{"compound": "Ag₃Pd", "space_group": "Pm3̄m", "method": "vdW-DF3-opt1", "average volume per atom [A^3/atom]": 16}
{"compound": "Co₃AsTe₄", "space_group": "I4̄2m", "method": "HSE12s", "average volume per atom [A^3/atom]": 30}
{"compound": "Bi₂S₃", "space_group": "P4̄2₁c", "method": "GGA-PBEsol", "average volume per atom [A^3/atom]": 27, "experiment": "Bi2S3 (Pnma): volume 24.91 Å³/atom (diffraction)"}
{"compound": "Sr3InO", "space_group": "Pm-3m", "system": "+1% biaxial strain in the (001) plane", "method": "HSE", "average volume per atom [A^3/atom]": 28}
{"compound": "RhCu", "space_group": "P4mm", "method": "GGA-PBEsol", "average volume per atom [A^3/atom]": 13}
{"compound": "LuTaO₄", "space_group": "I4₁/a", "method": "r²SCAN", "average volume per atom [A^3/atom]": 12, "experiment": "LuTaO4 (P2/c): volume 11.92 Å³/atom (diffraction)"}
{"compound": "Au₃CuAg₂", "space_group": "C2/m", "system": "under uniaxial strain of +3% in the [010] direction", "method": "r²SCAN", "average volume per atom [A^3/atom]": 17}
{"compound": "Ga₂Al₄N₅P", "space_group": "P3m1", "method": "HSE", "average volume per atom [A^3/atom]": 12}
{"compound": "orthorhombic InVO₄", "system": "under uniaxial strain of +0.8% in the [100] direction", "method": "r²SCAN", "average volume per atom [A^3/atom]": 14, "experiment": "unstrained InVO4 (Cmcm): volume 13.53 Å³/atom (diffraction)"}
{"compound": "InS3", "space_group": "P1", "method": "HSE06+D3(BJ)", "average volume per atom [A^3/atom]": 24}
{"compound": "V₃Ni₂", "space_group": "I4/mmm", "system": "under uniaxial strain of +2% in the [001] direction", "method": "r²SCAN", "average volume per atom [A^3/atom]": 12}
{"compound": "GeSi₁₀C", "space_group": "P3m1", "system": "under biaxial strain of -0.75% in the (112̄0) plane", "method": "GFN1-xTB (tight binding)", "average volume per atom [A^3/atom]": 20}
{"compound": "Mg₂SiTe₄", "space_group": "I4̄2m", "method": "vdW-DF", "average volume per atom [A^3/atom]": 37}
{"compound": "NbCo2Si2", "space_group": "I4/mmm", "method": "r²SCAN", "average volume per atom [A^3/atom]": 13}
{"compound": "ordered In₂S₀.₅Se₀.₅", "space_group": "C2/m", "system": "under biaxial strain of -1% in the (001) plane", "method": "HSE", "average volume per atom [A^3/atom]": 27}
{"compound": "Mg₃Pb₄S₇", "space_group": "R3̄m", "method": "PET-MAD-S 1.6 (machine-learned potential)", "average volume per atom [A^3/atom]": 23}
{"compound": "Zn₇Rh", "space_group": "Fm3̄m", "method": "PET-OMat-S (machine-learned potential)", "average volume per atom [A^3/atom]": 14}
{"compound": "Ba₂CuAgCd₂S₅", "space_group": "Cm", "system": "under biaxial strain of +2.25% in the (001) plane", "method": "GGA-PBEsol", "average volume per atom [A^3/atom]": 23}
{"compound": "Pd₂PtAl₃", "space_group": "P4/mmm", "method": "HSE12s", "average volume per atom [A^3/atom]": 14}
{"compound": "Y₂CuAl₃", "space_group": "P3m1", "method": "HSEsol", "average volume per atom [A^3/atom]": 20}
{"compound": "SnPb₃Ge₄", "space_group": "P3m1", "method": "BEEF-vdW", "average volume per atom [A^3/atom]": 33}
{"compound": "BaSrSbI", "space_group": "R3m", "method": "r²SCAN", "average volume per atom [A^3/atom]": 43}
{"compound": "Ga₂AlP₃", "space_group": "I4̄m2", "method": "GFN1-xTB (tight binding)", "average volume per atom [A^3/atom]": 22}
{"compound": "ZrPdAl₂", "space_group": "Cmcm", "method": "r²SCAN", "average volume per atom [A^3/atom]": 17}
{"compound": "ordered Ti₀.₇₅Hf₀.₂₅", "space_group": "P6₃/mmc", "method": "MS-PBEl", "average volume per atom [A^3/atom]": 19}
{"compound": "ordered Ga₀.₆Al₀.₄As₀.₂Sb₀.₈", "space_group": "R3m", "method": "HISS", "average volume per atom [A^3/atom]": 27}
{"compound": "Zn₃Sn", "space_group": "R3̄m", "method": "GAM", "remark": "doubtful: it relaxed to a cell whose proportions differ from the given one's by over 8%", "average volume per atom [A^3/atom]": 19}
{"compound": "Ag2AlSn", "space_group": "P4/mmm", "method": "LDA", "average volume per atom [A^3/atom]": 18}
{"compound": "Zr₄N", "space_group": "Pm3̄m", "method": "GGA-PBEsol", "average volume per atom [A^3/atom]": 18}
{"compound": "Sr3CaRh6Mg2", "space_group": "R3m", "method": "PET-OMat-S (machine-learned potential)", "average volume per atom [A^3/atom]": 20}
{"compound": "Na2ZnSnCl6", "space_group": "R3", "method": "PET-MAD-S 1.6 (machine-learned potential)", "average volume per atom [A^3/atom]": 25}
{"compound": "Ga₂Al₄AsSb₅", "space_group": "P3m1", "method": "GGA-PBEsol", "average volume per atom [A^3/atom]": 28}